How well do first-principles methods describe Y2FeAl4Ge2 (I4/mmm)?

### Lattice constant a
| source | value | notes |
|---|---|---|
| PBEsol | 4.087 Å | calculated |
| r2SCAN | 4.122 Å | calculated |
| expt. | 4.138 Å | polycrystal, powder XRD |

### Lattice constant c
| source | value | notes |
|---|---|---|
| r2SCAN | 19.59 Å | calculated |
| PBEsol | 19.52 Å | calculated |
| expt. | 19.602 Å | polycrystal, powder XRD |